Simulation summary

r²SCAN predicts that BiInLa6 [P4/mmm, no. 123] has a small-sphere absorption in water over the 400–700 nm range of 20 μm²/μm³ and a small-sphere absorption in water over the 700–1350 nm range of 3.9 μm²/μm³. r²SCAN predicts that TcAcO4F2 [P1, no. 1] has a volume of 17.4 Å3/atom. r²SCAN+rVV10 predicts that C5H10ErNO8 [P2_1, no. 4] has an electron DOS mass mde of 6.1 m₀, a conduction band effective density of states Nc at 300 K of 3.8e+20 cm^-3, a gap to the next-higher conduction band of 0.00 eV, an effective mass (holes) of 13 m₀, a m*_DOS,h of 12 m₀ and a NV (300 K) of 1.1e+21 cm^-3. r²SCAN+rVV10 shifted to the HSE06 gap predicts that C12H10Cl2N2 [P-1, no. 2] has an index of refraction at 589 nm along a principal axis tilted 21° from b of 1.59, a RI at 589 nm (vibration direction 32° from a) of 1.89 and a RI at 589 nm (26° from the c axis) of 2.25. r²SCAN+rVV10 gives BaSbSe2F [P-1, no. 2] a second-order elastic constant C11 of 70.7 GPa, a second-order elastic constant C12 of 10.1 GPa, a second-order elastic constant C13 of 18.0 GPa, a second-order elastic constant C22 of 54.5 GPa, a second-order elastic constant C23 of 18.7 GPa and a second-order elastic constant C33 of 37.4 GPa. r²SCAN gives IrWTi4 [P-3m1, no. 164] a reflectivity for light of wavelength 450 nm of 56 %, a reflectivity for light of wavelength 550 nm of 56 %, a reflectivity for light of wavelength 633 nm of 60 % and a reflectivity for light of wavelength 650 nm of 59 %. r²SCAN predicts that Mo15Ta [Pm-3m, no. 221] has a Mo–Mo nearest-neighbor distance of 2.72 angstrom and a shortest Ta–Mo distance of 2.75 angstrom. r²SCAN+rVV10 predicts that Al2Se2S [Imm2, no. 44] has a volume of 23.8 Å3/atom. r²SCAN predicts that Ba9Ca3Mo4N16 [P21] has an a-axis electron effective mass of 0.64 m₀, a conduction-band effective mass along b of 0.90 m₀ and a c-axis electron effective mass of 4.3 m₀. r²SCAN gives LaPdAu2 [Cmcm] a volume of 21.3 Å3/atom. r²SCAN predicts that MgSi [Pnma] has a ΔEf of -0.04 eV/atom. r²SCAN gives CuNiBa2N [P4/mmm, no. 123] a computed Eg of 0.00 eV. r²SCAN gives Ni5TiSb [P4/mmm, no. 123] a Vzz(Ti) of -0.41 ×10²¹ V/m², an electric field gradient asymmetry η at the titanium nucleus of 0.00, a magnitude of the Ti quadrupole coupling constant of 2.43 MHz, a position of the highest-frequency peak in the titanium NQR spectrum of 0.521 MHz, a Vzz(Sb) of -4.48 ×10²¹ V/m² and an electric field gradient asymmetry η at the antimony nucleus of 0.00. r²SCAN shifted to the HSE06 gap predicts that RhBaSbO6 [P312, no. 149] has a RI at 589 nm (polarization ⊥ c) of 1.65 and a refractive index along the c axis at 589 nm of 2.39. r²SCAN predicts that BiNi2Y5 [I4/mcm, no. 140] has a wavelength of the dip in reflectivity of 460 nm and a reflectance at the dip of 41 %. r²SCAN gives the 99Ru Mössbauer spectrum of InRuF6 [R-3] an isomeric shift of ruthenium referred to Ru metal of -0.79 mm/s, a signed quadrupole coupling constant (QCC) of Ru of 1.59 mm/s, a Vzz(Ru) of 20.6 ×10²¹ V/m² and an electric field gradient asymmetry η at the ruthenium nucleus of 0.00. r²SCAN predicts that InSrSi [C2/m, no. 12] has a reflectivity for light of wavelength 450 nm of 41 %, a reflectivity for light of wavelength 550 nm of 43 %, a reflectivity for light of wavelength 633 nm of 47 % and a reflectivity for light of wavelength 650 nm of 49 %. Experimentally, C8H6O4 (P-1) has a volume of 9.85 Å³/atom (298 K, diffraction). r²SCAN+rVV10 gives C8H6O4 [P-1, no. 2] a volume of 9.1 Å3/atom. r²SCAN gives Cd3La4Li [I4/mmm, no. 139] a mean atoms-in-molecules (AIM) charge on Li of 0.83 e, a mean atoms-in-molecules (AIM) charge on La of 0.94 e and a mean atoms-in-molecules (AIM) charge on Cd of -1.53 e. r²SCAN gives Cr2CAs [R-3m, no. 166] (remark: metallic, and in good metals electrons carry most of the heat) a bulk/shear modulus ratio of 1.85, a longitudinal sound velocity of 6.62 km s⁻¹, a vt of 3.71 km s⁻¹, a Debye-averaged speed of sound of 4.13 km s⁻¹, a Debye temperature of 536 K and a lower limit of lattice thermal conductivity of 1.5 W m⁻¹ K⁻¹. r²SCAN predicts that IrNiB [Fdd2, no. 43] has a mean atoms-in-molecules (AIM) charge on Ni of 0.26 e, a mean atoms-in-molecules (AIM) charge on Ir of -0.44 e and a mean atoms-in-molecules (AIM) charge on B of 0.18 e. r²SCAN+rVV10 predicts that Ba2HgS5 [Pnma] has an E_hull of 0.0 meV/atom, a cohesive energy of 3.95 eV/atom, a crystallographic density Dx of 4.82 g/cm³ and an energy of formation including the spin-orbit interaction of -1.382 eV/atom. r²SCAN gives ScAg2LuO4 [P-3m1, no. 164] a shortest Ag–O distance of 2.07 angstrom, a shortest Sc–O distance of 2.15 angstrom and a shortest Lu–O distance of 2.20 angstrom. r²SCAN predicts that DyCoSn [Pnma] has a magnitude of the Co spin magnetic moment with spin-orbit coupling, excluding 4f moments of 1.62 Bohr magnetons. r²SCAN gives Sc2CeK3S6 [C2/m, no. 12] a shortest Sc–S distance of 2.64 angstrom, a shortest Ce–S distance of 2.83 angstrom and a shortest K–S distance of 3.08 angstrom. r²SCAN+rVV10 predicts that SnUTl2Te4 [P2/m, no. 10] has a magnetic moment per atom of 0.00 μB/atom. r²SCAN predicts that Sn3Ti5Sc [P6_3/mcm, no. 193] has a max. atomic-sphere spin moment ms of 0.84 Bohr magnetons. r²SCAN+rVV10 predicts that ordered RbAuTe0.5Se0.5 [Amm2, no. 38] has a volume of 34.0 Å3/atom. r²SCAN predicts that Co6MnAs4 [P-6m2, no. 187] has an As 4p electron count per atom (filled states) of 3.8 and a mean energy of the filled arsenic 4p states measured from the Fermi level of -5.25 eV. r²SCAN gives CrYSb3 [Pbcm, no. 57] a computed Eg of 0.00 eV. r²SCAN gives ordered VW0.25Mo0.75 [Pmmm, no. 47] a second-order elastic constant C11 of 394 GPa, a second-order elastic constant C12 of 164 GPa, a second-order elastic constant C13 of 164 GPa, a second-order elastic constant C22 of 327 GPa, a second-order elastic constant C23 of 237 GPa and a second-order elastic constant C33 of 329 GPa. r²SCAN predicts that CsK2O6 [P6/mmm, no. 191] has an E_hull of 49 meV/atom, a cohesive energy of 3.06 eV/atom and a crystallographic density Dx of 2.97 g/cm³.